Q: What does DFT-HSE06 give for half-Heusler TbNiSb (F-43m) (remark: 4f levels left out)?
A: The calculated smallest direct gap is 1.55 eV and the calculated SOC-corrected band gap is 0.45 eV.

Q: What does HSE06+D3 give for orthorhombic AgGaTeSe (I212121)?
A: The calculated smallest direct gap is 1.42 eV, the calculated SOC-corrected band gap is 1.24 eV, the crystal density is 6.02 g cm⁻³ and the energy relative to the most stable decomposition products is 20 meV/atom.

Experiment gives YN (Fm-3m) a smallest direct gap of 1.45 eV (powder, optical absorption edge) and a band gap of 1.5 eV.
Q: What does DFT-HSE06 give for rocksalt YN (Fm-3m)?
A: The calculated smallest direct gap is 1.56 eV and the calculated SOC-corrected band gap is 1.07 eV.

As measured, SrCd2P2 (P-3m1) has a band gap of 1.29 eV (a direct gap, at 298 K, by photoluminescence, on a powder).
Q: What does DFT-HSE06 give for trigonal SrCd2P2 (P-3m1)?
A: The calculated smallest direct gap is 1.48 eV.

When HgS (F-43m) is measured, the density is 7.73 g/cm³ (cubic, black, 293 K). When HgS (F-43m) is measured, the optical gap is 0.54 eV (film, absorption edge from transmission and reflection).
Q: What does HSE06+D3 give for beta-HgS (F-43m)?
A: The calculated smallest direct gap is 0.43 eV, the calculated SOC-corrected band gap is 0.38 eV, the crystal density is 7.75 g cm⁻³ and the energy relative to the most stable decomposition products is 9 meV/atom.

Task: estimate the DFT-HSE06 result for rhombohedral Sr3GeS4 (R3m).
Answer: calculated smallest direct gap 1.91 eV and calculated SOC-corrected band gap 1.91 eV

In the lab, Cu3SbS4 (I-42m) shows a band gap of 0.74 eV (famatinite, 298 K).
Task: estimate the DFT-HSE06 result for famatinite Cu3SbS4 (I-42m).
Answer: calculated smallest direct gap 0.43 eV and calculated SOC-corrected band gap 0.42 eV

Task: estimate the DFT-HSE06 result for CuUF6 (R-3).
Answer: calculated smallest direct gap 1.14 eV

Task: estimate the DFT-HSE06 result for cubic Na2BaGeO4 (P213).
Answer: calculated smallest direct gap 4.74 eV, calculated SOC-corrected band gap 4.72 eV, crystal density 4.14 g cm⁻³ and energy relative to the most stable decomposition products 93 meV/atom

Q: What does DFT-HSE06 give for monoclinic P4S6 (P21/m)?
A: The calculated smallest direct gap is 3.00 eV.

Q: What does DFT-HSE06 give for monoclinic NaSnO(AsO4) (C2/c)?
A: The calculated smallest direct gap is 4.20 eV, the calculated SOC-corrected band gap is 4.18 eV, the crystal density is 4.79 g cm⁻³ and the energy relative to the most stable decomposition products is -16 meV/atom.

Task: estimate the DFT-HSE06 result for orthorhombic Sr2MgBi2 (Cmc21).
Answer: calculated smallest direct gap 1.01 eV

Q: What does DFT-HSE06 give for rhombohedral ZrP2Se6 (R3)?
A: The calculated smallest direct gap is 2.32 eV and the calculated SOC-corrected band gap is 2.22 eV.

Q: What does DFT-HSE06 give for cubic TlPaO3 (Pm-3m)?
A: The calculated smallest direct gap is 4.19 eV, the crystal density is 9.65 g cm⁻³ and the energy relative to the most stable decomposition products is -34 meV/atom.

Q: What does DFT-HSE06 give for tetragonal CsNaCdS2 (I-4m2)?
A: The calculated smallest direct gap is 2.72 eV, the calculated SOC-corrected band gap is 2.71 eV, the crystal density is 3.87 g cm⁻³ and the energy relative to the most stable decomposition products is 15 meV/atom.

Task: estimate the DFT-HSE06 result for BaB2S3O13 (Pnma).
Answer: calculated smallest direct gap 8.55 eV

Q: What does DFT-HSE06 give for olivine LiScGeO4?
A: The calculated smallest direct gap is 5.98 eV.

Task: estimate the DFT-HSE06 result for monoclinic Sr2Mg(AsO4)2 (P21/c).
Answer: calculated smallest direct gap 5.58 eV

In the lab, CdTiO3 (orthorhombic, Pnma) shows a density of 6.5 g/cm³ (298 K). In the lab, CdTiO3 (Pnma) shows a band gap of 2.8 eV (powder, diffuse reflectance).
Q: What does DFT-HSE06 give for CdTiO3 (Pna21)?
A: The calculated smallest direct gap is 4.03 eV, the crystal density is 6.30 g cm⁻³ and the energy relative to the most stable decomposition products is 39 meV/atom.

Task: estimate the DFT-HSE06 result for monoclinic Pb2Ti3O8 (C2/m).
Answer: calculated smallest direct gap 3.00 eV

Measurements on ZnS0.5Te0.5 (alloy) find a band gap of 2.36 eV.
Q: What does DFT-HSE06 give for tetragonal Zn2TeS (I-42d)?
A: The calculated smallest direct gap is 2.57 eV and the calculated SOC-corrected band gap is 2.43 eV.

Task: estimate the DFT-HSE06 result for triclinic Ca7NbSi2N9 (P-1).
Answer: calculated smallest direct gap 2.46 eV

Task: estimate the DFT-HSE06 result for Zn(N3)2 (C2).
Answer: calculated smallest direct gap 5.30 eV, crystal density 2.36 g cm⁻³ and energy relative to the most stable decomposition products 483 meV/atom

Q: What does DFT-HSE06 give for orthorhombic Rb2RuONBr5 (Pnma)?
A: The calculated smallest direct gap is 3.10 eV.

Q: What does DFT-HSE06 give for Y3IrO6 (R-3)?
A: The calculated smallest direct gap is 3.85 eV.

Experimentally, Ag2PbGeS4 (Ama2) has a band gap of 1.68 eV (orthorhombic).
Task: estimate the DFT-r2SCAN result for Ag2PbGeS4 (Ama2).
Answer: calculated smallest direct gap 1.80 eV

Q: What does DFT-r2SCAN give for tetragonal PbTi2SnO6 (P4mm)?
A: The calculated smallest direct gap is 2.36 eV.

Task: estimate the DFT-HSE06 result for monoclinic CuGaOSe (P21/c).
Answer: calculated smallest direct gap 1.32 eV and calculated SOC-corrected band gap 1.28 eV

Task: estimate the r²SCAN+U result for trigonal SrMn2F6 (P-31m).
Answer: calculated smallest direct gap 3.65 eV and calculated SOC-corrected band gap 3.45 eV

Task: estimate the DFT-HSE06 result for CsMn(SCN)3 (P21/c).
Answer: calculated smallest direct gap 4.19 eV and calculated SOC-corrected band gap 4.17 eV

Q: What does DFT-HSE06 give for cubic Zn3BeSe4 (P-43m)?
A: The calculated smallest direct gap is 2.93 eV, the calculated SOC-corrected band gap is 2.79 eV, the crystal density is 5.03 g cm⁻³ and the energy relative to the most stable decomposition products is 21 meV/atom.

Task: estimate the DFT-HSE06 result for monoclinic InNb3O9 (Cc).
Answer: calculated smallest direct gap 3.73 eV and calculated SOC-corrected band gap 3.73 eV